Calculated properties

Calculations on the (110) surface of Sc3Ru2Pt (P4/mmm) (9.1 Å film) with HSE06 yield a calculated band gap of 0.00 eV. With HSEsol, we obtain for the bcc Ta(001) surface (11.5 Å thick) a calculated band gap of 0.00 eV. When bulk Ta (Im-3m) is measured, the band gap is 0 eV (a metal, no gap). Calculations on the Ca$_{2}$MgPt$_{2}$(100) surface (Immm) (4.3 Å thick) with r2SCAN yield a calculated band gap of 0.00 eV. With HSE06@PBE, we obtain for Mg$_{2}$Zn$_{3}$CdSe$_{4}$Te$_{2}$ (Cm) a calculated band gap of 1.55 eV. With optB88-vdW, we obtain for the CaTiF$_{6}$(100) surface (C2/m) (12.3 Å thick) (remark: doubtful: this method may have relaxed the cell to another structure than the given one) a calculated band gap of 4.46 eV. Calculations on the RbZnP(11$\bar{2}$0) surface (P6$_{3}$/mmc) (8.1 Å thick) with r2SCAN yield a calculated band gap of 1.70 eV. With r2SCAN+D3(BJ), we obtain for Mo3WSe6S2 (Cm) a calculated band gap of 0.95 eV. With r2SCAN+D3(BJ), we obtain for Zr$_{2}$TiSn$_{2}$Se$_{10}$ (C2/m) a calculated band gap of 0.33 eV.